First-principles data

Compound	Space group	System	experiment	Functional	Volume per atom [Å³ per atom]
Nb3Mo3C2N4	P-3m1	-	-	DFT-r2SCAN	11
Pb2SSe	P4/nmm	-	-	DFT (LDA)	27
NbW3S2Se6	P3m1	+3.6% biaxial strain in the (0001) plane	-	r2SCAN+D3(BJ)	21
BaB2SnO6	R-3	-	-	MACE-MPA-0 (machine-learned potential)	13
Mg2Zn3S3Se2	R3m	-	-	DFT-PBEsol	22
pyrochlore Cd2Ta2O7	-	-	volume 12.71 Å³/atom (diffraction)	DFT-PBEsol	13
Ba2SnPbO6	P4/mmm	-	-	DFT-PBEsol	15
Ca3PSb	Pmm2	-	-	DFT-PBE	35
AgAuSe	Cmcm	-	-	DFT-PBEsol	22
FePd2Pt	Pmmm	-	-	DFT-PBEsol	14
Sr3Ni2O5F2	I4/mmm	-	-	PBE+U	13
LiPF6	R-3	biaxially strained by +1% in the (0001) plane	-	PBE+D4	11